Simulation summary

Calculations on Ni7Co4Fe (P-1) with SevenNet-0 (machine-learned potential) yield a mean atomic volume of 11.0 Å^3/atom.
Calculations on LaY5As6 (C2/m) with DFT (PBEsol) yield a mean atomic volume of 24.6 Å^3/atom.
Calculations on In2ZnPd8 (C2/m) with DFT (r2SCAN) yield a mean atomic volume of 15.6 Å^3/atom.
With hybrid DFT (HSE06), we obtain for Hf2InAl (P4/mmm) a mean atomic volume of 20.1 Å^3/atom.
With EAM (force field), we obtain for Cu3Co (P-6m2) a mean atomic volume of 11.8 Å^3/atom.
With DFT (PBEsol), we obtain for RbKZnSi (Amm2) a mean atomic volume of 31.4 Å^3/atom.
Calculations on SnInTe (R-3m) with rev-vdW-DF2 yield a mean atomic volume of 36.6 Å^3/atom.
In the lab, Pd2Si (P-62m) shows a volume of 13.94 Å³/atom (diffraction). With DFT (LDA), we obtain for Pd2Si (P-62m) a mean atomic volume of 13.5 Å^3/atom.